Crystal & Space group & experiment & Functional & Result \\
\hline
breyite (CaSiO₃) & - & - & DFT (r2SCAN) & electron density-of-states effective mass 0.50 mₑ; DOS effective mass md* for holes 7.72 mₑ; minimum interband spacing to the next-higher band over near-edge electron states 1.09 eV; minimum directional electron effective mass 0.48 mₑ; electron effective mass in the heaviest direction 0.55 mₑ; energy of the lowest opposite-spin conduction state above the conduction band minimum 0.00 eV \\
Sr₇Mo₄O₁₉ & #12 & - & a calculation of effective masses (r²SCAN on HSE06's structure, without spin-orbit coupling) & electron density-of-states effective mass 3.59 mₑ; DOS effective mass md* for holes 9.71 mₑ; average hole effective mass 11.18 mₑ; minimum interband spacing to the next-higher band over near-edge electron states 0.01 eV; minimum directional electron effective mass 0.60 mₑ; electron effective mass in the heaviest direction 22.09 mₑ \\
zinc-blende CdTe & F-43m & electron mass 0.096 m_e & DFT (r2SCAN) & electron density-of-states effective mass 0.09 mₑ; DOS effective mass md* for holes 1.74 mₑ; minimum interband spacing to the next-higher band over near-edge electron states 3.76 eV; minimum directional electron effective mass 0.10 mₑ; electron effective mass in the heaviest direction 0.10 mₑ; energy of the lowest opposite-spin conduction state above the conduction band minimum 0.00 eV \\
rocksaline MgMoN₂ & - & - & r²SCAN, without spin-orbit coupling, at 300 K & electron density-of-states effective mass 3.58 mₑ; DOS effective mass md* for holes 0.50 mₑ \\
V2MoO8 & Cmm2 & - & r²SCAN+rVV10 & electron density-of-states effective mass 1.70 mₑ; DOS effective mass md* for holes 4.71 mₑ; minimum interband spacing to the next-higher band over near-edge electron states 1.16 eV; minimum directional electron effective mass 0.54 mₑ; electron effective mass in the heaviest direction 5.25 mₑ; energy of the lowest opposite-spin conduction state above the conduction band minimum 0.00 eV \\
HfSn₂O₄ & #135 & - & r²SCAN+rVV10 & electron density-of-states effective mass 0.58 mₑ; DOS effective mass md* for holes 4.63 mₑ; minimum interband spacing to the next-higher band over near-edge electron states 0.64 eV; minimum directional electron effective mass 0.24 mₑ; electron effective mass in the heaviest direction 0.94 mₑ; energy of the lowest opposite-spin conduction state above the conduction band minimum 0.00 eV \\
Ag₂AlBS₄ & #82 & - & r²SCAN, without spin-orbit coupling, at 300 K & electron density-of-states effective mass 0.26 mₑ; DOS effective mass md* for holes 2.76 mₑ \\
In2SnTe & I-42d & - & r²SCAN, without spin-orbit coupling, at 300 K & electron density-of-states effective mass 0.02 mₑ; DOS effective mass md* for holes 1.05 mₑ \\
InGaO₃ II & - & - & r²SCAN+rVV10 & electron density-of-states effective mass 0.23 mₑ; DOS effective mass md* for holes 7.76 mₑ; minimum interband spacing to the next-higher band over near-edge electron states 1.93 eV; minimum directional electron effective mass 0.22 mₑ; electron effective mass in the heaviest direction 0.23 mₑ; energy of the lowest opposite-spin conduction state above the conduction band minimum 0.00 eV \\
wurtzite GaP & - & GaP (F-43m): electron mass 0.25 m_e (n-type, cyclotron mass, B along [100], pulsed-field cyclotron resonance); GaP (phase not stated): hole mass 0.6 m_e (4 K) & a calculation of effective masses (r²SCAN on HSE06's structure, without spin-orbit coupling) & electron density-of-states effective mass 0.44 mₑ; DOS effective mass md* for holes 0.99 mₑ; average hole effective mass 0.62 mₑ; minimum interband spacing to the next-higher band over near-edge electron states 0.38 eV; minimum directional electron effective mass 0.19 mₑ; electron effective mass in the heaviest direction 0.55 mₑ \\
CoAsS & #198 & - & r²SCAN, without spin-orbit coupling, at 300 K & electron density-of-states effective mass 7.00 mₑ; DOS effective mass md* for holes 2.92 mₑ \\
Rb₂AlF₅ & #123 & - & DFT (r2SCAN) & electron density-of-states effective mass 0.64 mₑ; DOS effective mass md* for holes 20.92 mₑ; minimum interband spacing to the next-higher band over near-edge electron states 2.59 eV; minimum directional electron effective mass 0.61 mₑ; electron effective mass in the heaviest direction 0.72 mₑ; energy of the lowest opposite-spin conduction state above the conduction band minimum 0.00 eV \\